First-principles data

According to GGA-PBE, tetragonal ordered Hf₀.₅Zr₀.₅O₂ (No. 115) (-1% uniaxial strain along [001]) has a unit cell dimension a of 3.612 angstrom, a unit-cell parameter c of 5.194 angstrom, a D_calc of 8.178 g/cm^3, a nearest-neighbor distance averaged over all atoms of 2.081 angstrom, a distance from zirconium to the closest atom in its first coordination shell of 2.081 angstrom and a longest Zr–X distance (X = first-shell neighbor) of 2.081 angstrom.
According to GGA-PBE, rhombohedral BiNiO₃ (No. 161) (+4.5% biaxial strain in the (11-20) plane) has a total magnetic moment per atom of 0.17 μ_B/atom.
According to rev-vdW-DF2, PbGeO2 (Pnma) (on the lattice of CdGeO2) has a nearest-neighbor distance averaged over all atoms of 1.922 angstrom and a mean Pb-site bond distance (CN = 5) of 2.464 angstrom.
At the revPBE+D3 level, orthorhombic In₃PSb₂ (No. 44) (+0.75% uniaxial strain along [100]) shows an energy difference ΔE with respect to the unstrained lattice of 0.345 meV per atom and a longitudinal stress in uniaxial tension (+) or compression (−) of 0.444 GPa.
At the GGA-PBE level, cubic Nb₆AlBi (No. 200) shows a density of states within about 0.2 eV of the Fermi energy of 1.279 states/eV per atom.
In experiments on Cs2NaCrF6 (R-3m), the volume is 17.06 Å³/atom (diffraction). At the PBE+U level, 12R-Cs₂NaCrF₆ shows a V/N of 18.1 Å³/atom.
At the GFN1-xTB (tight binding) level, monoclinic ordered InP₀.₆As₀.₄ (No. 8) (-2.4% uniaxial strain along [010]) shows an energy difference ΔE with respect to the unstrained lattice of 2.974 meV per atom and a longitudinal stress in uniaxial tension (+) or compression (−) of -1.480 GPa.
At the GGA-PBE level, orthorhombic WVO₄ (No. 65) (no spin) shows a unit cell dimension a of 6.694 angstrom, a lattice constant b of 6.849 angstrom, a unit-cell parameter c of 2.770 angstrom, a D_calc of 7.813 g/cm^3 and a nearest-neighbor distance averaged over all atoms of 1.955 angstrom.